DFT results

Crystal  Space group  Case  measured  Functional  Remark  Result
ordered HgTe0.5S0.5  P1  +1.2% uniaxial deformation along [100]  -  GW (G0W0@r²SCAN)  -  theoretical band gap 1.4 eV
C6H4BrNO  P21/c  -  -  MGGAC  -  theoretical smallest direct gap 3.316 eV
Cs2ScI5  P4/mmm  -1.5% uniaxial strain along [001]  -  MS-PBEl  -  energy relative to the unstrained cell 1.075 meV/atom; uniaxial stress, positive in tension -0.387 GPa
Au6Sn2Bi3Sb  Amm2  -  -  hybrid DFT (HSE06)  -  theoretical band gap 0.0 eV
VNi  P4/mmm  -  -  DFT (PBEsol)  -  lowest optical phonon at the zone centre (negative if imaginary) 207.2 cm⁻¹
YTaO4  Cmc21  +3% uniaxial strain along [001], other dimensions held  unstrained YTaO4 (C2/c): band gap 5.0 eV (transmittance)  SCAN  -  theoretical smallest direct gap 4.232 eV
CrAu3  Pm-3m  +2% biaxial strain in the (001) plane  -  hybrid DFT (HSE06)  -  theoretical band gap 0.0 eV
In2Al4As5Sb  P3m1  pressure: 8 GPa  -  hybrid DFT (HSE06)  -  theoretical band gap 1.2 eV
Mg3La2O6  R3m  -  -  DFT (PBEsol)  -  mean electron mass 0.55 m_e
Nb2FeIr  P4/mmm  -  -  DFT (PBEsol)  -  lowest optical phonon at the zone centre (negative if imaginary) 115.4 cm⁻¹
Co2Ag2Ir3  Cm  -  -  DFT (PBEsol)  -  volume 14 Å³/atom
Sc2Ti2Ir3  R-3m  -  -  PET-MAD-S 1.6 (machine-learned potential)  -  lowest optical phonon at the zone centre (negative if imaginary) 97.05 cm⁻¹
Mo2Ir3Co3  P-6m2  -  -  PET-OMat-S (machine-learned potential)  -  volume 13 Å³/atom
beta-sodium azide  -  -  -  DFT-LDA  -  mean electron mass 1.35 m_e
ordered Zr2PtZn0.75Hg0.25  Immm  -  -  MACE-MPA-0 (machine-learned potential)  without LO-TO splitting  top optical phonon 193 cm-1
Cu3Al2GaSe6  C2  -  -  rVV10  -  shear modulus (Hill average) 13.74 GPa; Young's modulus (Hill average) 35.56 GPa; Poisson's ratio (Hill average) 0.293
Zr8Mo  I4/mmm  -  -  SevenNet-l3i5 (machine-learned potential)  doubtful: it relaxed to a cell whose proportions differ from the given one's by over 8%  energy of formation 0.1 eV/atom
HfAu4Cd  C2/m  -  -  DFT (PBEsol)  -  volume 18 Å³/atom
CdIrLi2  I4/mmm  -  -  DFT (PBEsol)  -  volume 15 Å³/atom
Sc4PtNi2Ga  R-3m  -  -  TM  -  density of states within about 0.2 eV of the Fermi level 0.637 states/eV per atom
Ti6C5S  C2/m  pressure: 9 GPa  -  DFT (r2SCAN)  -  volume 11 Å³/atom
Mg2Sc2Ti  I4/mmm  sheared by +0.75% between the [001] and [110] axes  -  DFT (r2SCAN)  -  mean distance to the nearest neighbour 3.045 Å; shortest distance from Ti to its first shell of neighbours 3.017 Å; longest distance from Ti to its first shell of neighbours 3.199 Å
Y2Zn17  R-3m  under biaxial strain of +2.4% in the (0001) plane  -  DFT (r2SCAN)  doubtful: two programs disagree under PBEsol  refractive index at 589 nm 4.035
K2PdS2  Cmc21  -  -  TPSS  -  mean electron mass 0.80 m_e
B3 beryllium selenide  -  under biaxial strain of -1% in the (111) plane  -  GFN1-xTB (tight binding)  -  volume 17 Å³/atom
Mg2Sc2O5  P63/mmc  -3% uniaxial strain along [1-100]  -  hybrid DFT (HSE06)  -  volume 12 Å³/atom
ScCo2  Fd-3m  at the lattice parameters of UCo2  -  PBEsol+SOC  -  net moment 0.5 μB/atom
Sc6Ga2N  Fm-3m  -  -  MACE-MPA-0 (machine-learned potential)  -  energy of formation -0.8 eV/atom
Al4B3P3As4  R3m  -0.75% uniaxial deformation along [0001]  -  hybrid DFT (HSE06)  -  theoretical smallest direct gap 1.314 eV
LiLaTe2  R-3m  -  -  AM05  -  mean electron mass 0.38 m_e
GaSiP  R3m  -  -  BLYP  -  volume 22 Å³/atom
ordered Cs0.5K1.5S  Fmmm  -  -  hybrid DFT (HSE06)  -  density 2.342 g/cm³; mean distance to the nearest neighbour 3.262 Å; lattice constant a 10.77 Å; lattice constant b 10.83 Å; lattice constant c 15.29 Å